Crystal & Space group & Case & experiment & Method & Remark & Volume [Å³/atom] \\
\hline
Co4GeSi3 & P21 & at 7.5 GPa & - & SevenNet-0 (machine-learned potential) & - & 10.9 \\
TaSbO5 & I4mm, #107 & - & - & GGA-PBE & - & 19.2 \\
CoFe4 & R-3m, #166 & -2.4% biaxial strain in the (0001) plane & - & PET-MAD-S 1.6 (machine-learned potential) & - & 9.5 \\
cubic double perovskite MoZnSr2O6 & - & +1% uniaxial strain along [001] & unstrained MoZnSr2O6 (I4/m): volume 12.46 Å³/atom (diffraction) & CHGNet 0.3.0+D3(BJ) (machine-learned potential) & - & 12.8 \\
Li3AlGa2S3Se3 & Cm & - & - & r2SCAN+D3(BJ) & - & 17.3 \\
NiPdIn2 & C2/m & - & - & GGA-PBEsol & - & 18.4 \\
SnIn2Cd3O8 & Cm, #8 & - & - & GGA-PBE & - & 15.1 \\
gahnite (Al2ZnO4) & - & +1.2% biaxial strain in the (001) plane & unstrained Al2ZnO4 (Fd-3m): volume 9.44 Å³/atom (diffraction) & rigid-ion Morse (force field) & - & 9.4 \\
NbNaO2 & P6_3/mmc, #194 & - & volume 11.01 Å³/atom (diffraction) & PET-OMAD-S (machine-learned potential) & - & 10.9 \\
MoWTa2P4 & Pmm2, #25 & +0.5% uniaxial strain along [100] & - & PET-OMAD-S (machine-learned potential) & - & 14.8 \\
MgGeTe3 & Pm & -1.2% biaxial strain in the (001) plane & - & rev-vdW-DF2 & - & 29.6 \\
Al4CuRu & P4/mmm, #123 & - & - & GGA-PBE & - & 16.8 \\
cubic BiLi3 & Fm-3m, #225 & - & - & PET-OMat-S (machine-learned potential) & - & 19.0 \\
SnPb4S3Te2 & I4mm, #107 & +3% biaxial strain in the (001) plane & - & SevenNet-l3i5 (machine-learned potential) & - & 31.8 \\
ScYAl2O6 & I-42m & at 5 GPa & - & DFT-LDA & - & 9.2 \\
ordered Sn0.125Ge0.125Si0.75 & R3m, #160 & +2.4% biaxial strain in the (0001) plane & - & GGA-PBEsol & - & 22.8 \\
perovskite CoKF3 & Pm-3m, #221 & - & volume 13.49 Å³/atom (diffraction) & DFT-LDA & not the ground state & 12.3 \\
Al2Sc5P7 & C2/m, #12 & +1% biaxial strain in the (010) plane & - & vdW-DF-cx & - & 18.2 \\
BiSb3S2Te4 & Cm & +0.8% uniaxial strain along [100] & - & PET-MAD-S 1.6+D3(BJ) (machine-learned potential) & - & 30.5 \\
Ga3In4PAs6 & R3m, #160 & -1% uniaxial strain along [0001] & - & GGA-PBEsol & - & 25.8 \\
FeSc5N6 & P-3m1, #164 & - & - & GGA-PBEsol & - & 10.4 \\
Zr2SrBaO6 & Amm2, #38 & - & - & GGA-PBE & - & 15.0 \\
Ga3PAs2 & Imm2, #44 & - & - & PET-OMat-S (machine-learned potential) & - & 22.8 \\
MnCdS2 & Cm, #8 & -1.2% uniaxial strain along [100] & - & DFT-LDA & - & 21.6 \\
ScGaIn2N4 & P3m1, #156 & - & - & MACE-MPA-0 (machine-learned potential) & - & 14.6 \\
coesite (SiO2) & C2/c, #15 & -4.5% biaxial strain in the (001) plane & unstrained SiO2 (C2/c): volume 11.38 Å³/atom (diffraction) & GGA-PBEsol & - & 10.8 \\
cubic ZrBaO3 & Pm-3m, #221 & +2% uniaxial strain along [111] & unstrained ZrBaO3 (Pm-3m): volume 14.73 Å³/atom (diffraction) & rigid-ion Morse (force field) & - & 14.9 \\
HfRb4Se4 & P-43m, #215 & - & - & MACE-MPA-0 (machine-learned potential) & - & 37.5 \\
α-MnTe & P63/mmc & - & volume 25.20 Å³/atom (diffraction) & SevenNet-l3i5 (machine-learned potential) & doubtful: it relaxed to a cell whose proportions differ from the given one's by over 8% & 22.8 \\
rhombohedral BiAlO3 & - & - & - & GGA-PBE & - & 11.5 \\
cubic spinel In2ZnO4 & - & - & - & DFT-LDA & - & 12.2 \\
ordered Si0.375Ge0.625 & Cm, #8 & +1% biaxial strain in the (001) plane & - & PET-OMat-S (machine-learned potential) & - & 22.7 \\